Computed values

| formula | space group | system | experimental value | theory | remark | volume per atom [A^3/atom] |
|---|---|---|---|---|---|---|
| Sr2ZrSnO6 | I4/m | +1% isotropic strain within the (110) plane | - | PET-OMat-S (machine-learned potential) | - | 14.2 |
| SnTi2O6 | C2 | - | - | SevenNet-0 (machine-learned potential) | - | 19.6 |
| Ag5Pb2O6 | P-31m | -1% isotropic strain within the (11-20) plane | unstrained Ag5Pb2O6 (P-31m): volume = 15.13 Å³/atom (diffraction) | PET-OMat-S (machine-learned potential) | - | 15.7 |
| clinoenstatite (MgSiO3) | - | - | volume = 10.45 Å³/atom (diffraction) | rigid-ion Morse (force field) | - | 10.7 |
| Hf5ZrN6 | P2/m | - | - | DFT (PBE) | - | 11.7 |
| Pb2RuSnO6 | P4/mmm | - | - | DFT (PBE) | - | 13.4 |
| CoAl | P213 | under uniaxial strain of +0.5% in the [001] direction | - | DFT (PBE) | - | 12.0 |
| CSi9 | Cm | under uniaxial strain of -2.4% in the [001] direction | - | DFT (PBE) | - | 17.8 |
| Sc2GaN3 | P-3m1 | - | - | LAK | - | 11.0 |
| NaSn2As2 | R-3m | - | volume = 25.55 Å³/atom (diffraction) | r2SCAN meta-GGA | - | 25.9 |
| S | P3121 | - | S (Fddd): volume = 25.76 Å³/atom (298 K, diffraction) | PET-OMAD-S+D3(BJ) (machine-learned potential) | doubtful: it relaxed to a cell whose proportions differ from the given one's by over 8% | 20.3 |
| BaCo2As2 | I4/mmm | +1.5% isotropic strain within the (001) plane | - | MACE-MPA-0 (machine-learned potential) | - | 20.3 |
| hexagonal Li3Sb | P63/mmc | at p = 3 GPa | Li3Sb (P63/mmc) at ambient pressure: volume = 19.88 Å³/atom (diffraction) | DFT (PBEsol) | - | 17.7 |
| Y3AlO6 | Cm | at p = 4 GPa | - | DFT (PBE) | - | 13.8 |
| ordered CdS0.5Te0.5 | P3m1 | +1% isotropic strain within the (0001) plane | - | r2SCAN meta-GGA | - | 30.4 |
| B4 MgO | - | - | MgO (Fm-3m): volume = 9.34 Å³/atom (296 K, diffraction) | DFT (PBE) | - | 12.1 |
| Bi5Sb3 | R3m | under uniaxial strain of +1.6% in the [11-20] direction | - | PET-OMAD-S (machine-learned potential) | - | 32.9 |
| CaBi2Pb | P4/mmm | - | - | PET-OMat-S (machine-learned potential) | - | 31.2 |
| In5AlP3As3 | P3m1 | - | - | DFT (PBEsol) | - | 25.9 |
| GeSc2Se2Te2 | I-4m2 | at p = 1 GPa | - | MACE-MPA-0 (machine-learned potential) | - | 26.2 |
| ordered Cd0.5Zn0.5S | P-4m2 | ordered P222 structure | - | Stillinger-Weber (force field) | - | 22.2 |
| Li3Zn | Fm-3m | - | - | PET-OMAD-S (machine-learned potential) | - | 15.8 |
| Cd2SeTe | P3m1 | -2% uniaxial strain along [1-100] | - | bond-order (force field) | - | 30.4 |
| ScTaP2 | P3m1 | - | - | PET-MAD-S 1.6 (machine-learned potential) | - | 17.4 |